DFT results

alpha-germanium(II) telluride (R3m, rhombohedral), neutral Te antisite on the Ge site, 32-atom cell, Te-rich | SCAN (remark: doubtful: it includes the strain energy of another functional's geometry) | energy of formation 0.46 eV
diiridium phosphide (111) (Fm3̄m, cubic), 16.1 Å film | PET-OMat-S (machine-learned potential) | specific surface energy 1.92 J/m2
akimotoite (magnesium metasilicate) (R3̄, rhombohedral), (0001)-oriented surface, 18.3 Å film | RPBE+D3 | ionization energy 4.74 eV
LiFe6Ge4 (R-3m), (0001) surface, 6.4 Å film | GGA-PBEsol | vacuum work function 4.89 eV
TiSi2-type RuAl₂ | r²SCAN | theoretical E_gap (HOMO-LUMO) 0.175 eV
lanthanum zinc lead silicide (LaZn₃PbSi) (P6₃/mmc, hexagonal) | revTPSS (remark: doubtful) | N(E) within ~0.4 eV of E_F 0.452 states/eV per atom
cadmium zinc sulfide (CdZnS₂) (R3m, rhombohedral), (112̄0)-oriented surface, 4.0 Å film | GGA-PBEsol (remark: doubtful: it includes the strain energy of another functional's geometry) | specific surface energy 0.34 J/m2
Mg3Pr (Fm-3m) | SCAN (remark: not the ground state) | cell volume per atom 25.7 Å³ per atom [experiment: volume = 25.48 Å³/atom (diffraction)]
CaBe2Ge2-type ThNi₂P₂ | r²SCAN | theoretical energy gap 0.00 eV
FeCo₂Pt intermetallic (Pmmm, orthorhombic), (110)-oriented surface, 8.4 Å film | GGA-PBEsol | vacuum work function 5.21 eV
cadmium monoxide (P4₂/mmc, tetragonal) | GGA-PBE | theoretical energy gap 0.00 eV [experiment: CdO (Fm-3m): band gap = 0.8 eV]
Ag2Ni3Sn2 (C2/m), (001) surface, 5.1 Å film | PET-OMat-S (machine-learned potential) | specific surface energy 1.04 J/m2
caesium hexafluorobismuthate, (112̄0)-oriented film, about 8 Å thick, with Br for the outermost F | WC | ionization energy 7.38 eV
titanium chromium tungsten nitride (Ti₄CrWN₆) (C2/m, monoclinic) | PET-OMat-S (machine-learned potential) | G_H 115.0 GPa | Young's modulus E in the Hill approximation 300.5 GPa | Γ-point frequency of the computational cell's topmost phonon branch 584.7 cm-1 | Poisson's ratio (Voigt–Reuss–Hill average) 0.306 | speed of sound (longitudinal, polycrystalline) 7.463 km/s | aggregate shear-wave velocity V_S 3.943 km/s
lead cadmium sulfide (PbCdS₂) (R3̄m, rhombohedral), (112̄0)-oriented surface, 6.0 Å film | PBE+D3 | theoretical energy gap 0.50 eV
magnesium cadmium zinc oxide (MgCdZn₂O₄) (Amm2, orthorhombic), (010)-oriented surface, 7.9 Å film | GGA-PBEsol | specific surface energy 2.46 J/m2
Ga₃Al₂As₂P₃ (Cm, monoclinic) | PET-OMAD-S (machine-learned potential) | bulk modulus B 74 GPa
ScMo₂Ga₄ intermetallic (I4/mmm, tetragonal), (101)-oriented surface, 12.3 Å film | GGA-PBEsol | average distance from each atom to its closest neighbor 2.599 angstrom | distance between the top and bottom atomic planes of the slab 10.88 angstrom | shortest interatomic distance 2.450 angstrom
gallium aluminum phosphide (GaAlP₂) (R3m, rhombohedral), neutral vacancy on the P sublattice (next to 1 Al and 3 Ga), 32-atom cell | r²SCAN (remark: doubtful: the moment doesn't fit the electron count, so bands are partly filled on this k-mesh) | total magnetic moment per cell 0.557 μB | maximum atom-resolved spin moment 0.055 μB
Hf2ZrCN2 (P-3m1), (10-10) surface, 5.6 Å film | GGA-PBE | N(E) within ~0.2 eV of E_F 0.497 states/eV per atom
2H-carborundum (112̄0), 4.6 Å film, hydrogen-capped | GGA-PBEsol | theoretical smallest direct gap 3.551 eV [experiment: bulk SiC (3C, F-43m): smallest direct gap = 6.0 eV (298 K)]
SnSiO₄ (010) (P2₁2₁2, orthorhombic), 7.4 Å film | r²SCAN+rVV10 | conduction band minimum below the vacuum level 5.09 eV
L12 Fe₃Pd (111), 6.5 Å film | GGA-PBE | net magnetic moment μ 2.29 Bohr magnetons per atom
In₃Al₂As₂Sb₃ (112̄0) (R3m, rhombohedral), 4.4 Å film | PET-MAD-S 1.6 (machine-learned potential) | specific surface energy 0.44 J/m2